Simulation summary

[r2SCAN0] double perovskite Ba2ErNbO6: energy of formation = -3.5 eV per atom
[DFT (r2SCAN)] Ti4MoCo3 (P4/mmm): volume = 14 Å³ per atom
[DFT (r2SCAN)] Cs2S3 (Cmc2_1): electronic permittivity by r2SCAN = 3.70
[BSE on r2SCAN] Zr2ON2 (C2/m): linear dichroism of the N K edge = 2.20 Mb, depth of the N K edge's first peak under the conduction band by the Bethe-Salpeter equation = -1.0 eV
[r2SCAN+rVV10] chalcopyrite CuGaS2, temperature: 300: lattice thermal conductivity along c at 300 K by the Boltzmann equation in r2SCAN = 13.45 W/(m K) [experiment: thermal conductivity 9.3 W/(m K) (295 K)]
[DFT (r2SCAN)] corundum-type Mg4Nb2O9: net moment = 0.0 μB per atom
[r2SCAN+rVV10, from the Fermi surface] Nb4H3Se2S6 (P6_3/mmc): mean plasma frequency = 0.91 eV
[DFT (r2SCAN)] MgCd2ZnTe4 (I-4): lattice thermal conductivity in its best direction at 300 K by the Boltzmann equation in r2SCAN = 5.13 W/(m K), rise in the lattice thermal conductivity in r2SCAN at 300 K with one isotope of each element = 1.6 %
[HSEsol] Zn2Si2AsP3 (C2): computed least direct gap = 1.78 eV, computed band gap with spin-orbit coupling = 1.76 eV, density = 3.83 g/cm³, energy above competing phases = 4 meV/atom
[hybrid DFT (HSE06)] ZnAlSbTe (Pmn2_1), temperature: 300: lattice thermal conductivity in its best direction at 300 K by the Boltzmann equation in HSE06 = 15.05 W/(m K), mean lattice thermal conductivity with one isotope of each element at 300 K by the Boltzmann equation in HSE06 = 14.47 W/(m K), share of the heat-carrying phonons' scattering that is by four-phonon collisions at 300 K by the Boltzmann equation in HSE06 = 13.7 %, free path beyond which half of the heat is carried at 300 K by the Boltzmann equation in HSE06 = 234.7 nm, lattice thermal conductivity along a at 300 K by the Boltzmann equation in HSE06 = 15.05 W/(m K), lattice thermal conductivity along b at 300 K by the Boltzmann equation in HSE06 = 13.43 W/(m K)
[DFT-PBEsol] (221) A15 V3Si surface (Pm-3n): surface energy = 2.9 J/m²
[hybrid DFT (HSE06)] Ca3UO6 (R-3): electronic permittivity = 3.35, lowest optical vibration at Γ = 99 cm⁻¹, highest vibration at Γ, with the longitudinal shift = 754 cm⁻¹
[hybrid DFT (HSE06)] K3GaO3 (C2/m): volume = 18 Å³ per atom
[hybrid DFT (HSE06)] Fe2(SO4)3 (P2_1/c) (remark: the magnetic order is undecided): net moment = 0.0 μB per atom
[DFT (r2SCAN)] TcCo2In4 (P4/mmm): volume = 18 Å³ per atom
[DFT (r2SCAN)] (116) YMg2Pd5 surface (I4/mmm): work function = 4.0 eV